Computed values

Compound  Space group  Case  Method  Remark  Result  observed
rhombohedral Na₇BiO₆  R3  -  DD-RSH-CAM  -  computed E_g 4.6 eV  -
tetragonal MnPt₂Ga  P4/mmm  -  HSE06  not the ground state  softest optical mode frequency at q = 0 (negative if unstable) 82.57 cm⁻¹  -
stannite Cu2CdSnSe4  I-42m  +3% uniaxial strain along [001]  PET-MAD-S 1.6 (machine-learned potential)  without LO-TO splitting  maximum zone-center phonon frequency (no LO-TO splitting) 215 cm⁻¹  -
tetragonal Zr₃Cu₂  I4/mmm  -  PBEsol  -  elastic constant C33 154.0 GPa; elastic constant C44 68.19 GPa; Poisson's ratio (Hill) 0.319; polycrystalline P-wave velocity 4.926 km s⁻¹; shear sound speed (polycrystalline) 2.537 km s⁻¹; Debye temperature (elastic) 323.6 K  Zr3Cu2 (amorphous): Debye temperature 180 K
cubic ordered Rb₀.₅Na₀.₅TaO₃  Fm3̄m  -  HSE06  -  mass density 7.425 g/cm^3; average nearest-neighbor distance ⟨d_NN⟩ 2.158 angstrom; unit cell dimension a 7.972 angstrom; mean Rb-site bond distance (CN = 12) 2.819 angstrom  -
cubic ZrCo₃B  Pm3̄m  -  BEEF-vdW  without LO-TO splitting  maximum zone-center phonon frequency (no LO-TO splitting) 662 cm⁻¹  -
TeSbI  P21/m  -  r2SCAN+D3(BJ)  -  volume per atom 37 Å3/atom  TeSbI (C2/m): volume 34.63 Å³/atom (diffraction)
monoclinic lead dioxide  C2/m  at 3 GPa  N12  -  volume per atom 14 Å3/atom  PbO2 (P42/mnm) at ambient pressure: volume 13.88 Å³/atom (diffraction)
ScZn2BiO6  R3  -  LDA  -  volume per atom 11 Å3/atom  -
Ca2Cu4Te3Se  Cm  -  r2SCAN  -  softest optical mode frequency at q = 0 (negative if unstable) 38.01 cm⁻¹  -
rhombohedral ordered Mg₀.₂₅Cd₀.₇₅S  R3m  -4.5% biaxial strain in the (10-10) plane  HISS  -  computed lowest direct band-gap energy E_dir 2.865 eV; energy difference ΔE with respect to the unstrained lattice 28.01 meV/atom; average of the two in-plane principal stresses (tension taken as positive) -4.044 GPa  -
HgPbSe2  P-4m2  -  r2SCAN  -  volume per atom 35 Å3/atom  -
orthorhombic PbAsO₂I  Cmcm  -  PBEsol  -  maximum phonon frequency at Γ (simulation cell) 564.3 cm⁻¹  -
trigonal ordered KSnP₀.₅Sb₀.₅  P3m1  -  MACE-MPA-0 (machine-learned potential)  -  softest optical mode frequency at q = 0 (negative if unstable) 31.70 cm⁻¹  -
Cd3Au2Zn  P4/mmm  -  r2SCAN  -  average DOS within approximately ±0.2 eV of the Fermi level 0.271 states/eV per atom; free-carrier plasma energy averaged over all directions 7.814 eV; in-plane Drude plasma frequency 8.058 eV; intraband plasma energy for polarisation parallel to the c axis 7.302 eV; ρ_0λ averaged over transport directions 10.82 10⁻¹⁶ Ω m²; basal-plane ρλ 10.20 10⁻¹⁶ Ω m²  -
rhombohedral GeTiO₃  R3̄  -  PBEsol  -  volume per atom 14 Å3/atom  -
orthorhombic Zr₃Ti₃Mn₂CoPd₃  Cmm2  -  PBEsol  doubtful: it relaxed to a cell whose proportions differ from the given one's by over 8%  B_0 167 GPa  -
HInSe2  R3m  -  PBEsol+D3(BJ)  doubtful  E_f -0.3 eV/atom  -
orthorhombic Ca₂TaNO₃  Cmcm  -  PBEsol  -  Debye temperature (elastic) 506.4 K  -
L21 TiCu₂Al  -  -0.8% biaxial strain in the (001) plane  r2SCAN  -  volume per atom 13 Å3/atom  unstrained TiCu2Al (Fm-3m): volume 13.66 Å³/atom (diffraction)
orthorhombic Ag₂POF₅  Imm2  on the lattice of Ag2AsOF5  r2SCAN+D3(BJ)  -  ⟨ε_∞⟩ 2.208; polarization-averaged long-wavelength refractive index 1.486  -
orthorhombic YTeBr  Pmmn  -1% biaxial strain in the (001) plane  rVV10  -  volume per atom 35 Å3/atom  -
rhombohedral CsNa₂P  R3m  -  revTPSS  doubtful: it includes the strain energy of another functional's geometry  E_f -0.3 eV/atom  -
monoclinic Pt₂Si₂S₃O₃  Cm  -  r2SCAN+rVV10  -  average electron effective mass 0.79 m0  -
tetragonal NaLiSe  P4/nmm  -  HSE06  -  volume per atom 20 Å3/atom  -
SrSnH6  Fm-3m  -  r2SCAN  without LO-TO splitting  maximum zone-center phonon frequency (no LO-TO splitting) 1829 cm⁻¹  -
tetragonal Li₂GaScO₄  I4̄  -  PBEsol  -  E_f -2.5 eV/atom  -
Heusler Co2MnSb  Fm-3m  at 1.5 GPa  SCAN+rVV10  -  magnetic moment per atom 1.5 μB/atom  -
monoclinic strontium disulfide  C2/c  -  r2SCAN  -  average distance from the S site to the atoms in its nearest-neighbour shell 2.112 angstrom  -
tetragonal Sr₂Cu₂CdO₂S₂  I4/mmm  -  MACE-MPA-0 (machine-learned potential)  -  elastic constant C44 24.77 GPa; Poisson's ratio (Hill) 0.296; polycrystalline P-wave velocity 4.416 km s⁻¹; shear sound speed (polycrystalline) 2.378 km s⁻¹; Debye temperature (elastic) 304.0 K  -
trigonal ordered In₀.₂₅Al₀.₇₅P₀.₇₅Sb₀.₂₅  P3m1  -  r2SCAN  without LO-TO splitting  maximum zone-center phonon frequency (no LO-TO splitting) 451 cm⁻¹  -
Mg2YSbO6  R-3  -  PBEsol  -  softest optical mode frequency at q = 0 (negative if unstable) 163.6 cm⁻¹; ⟨ε_∞⟩ 3.634; polarization-averaged long-wavelength refractive index 1.906; birefringence (n_e − n_o) 0.004  -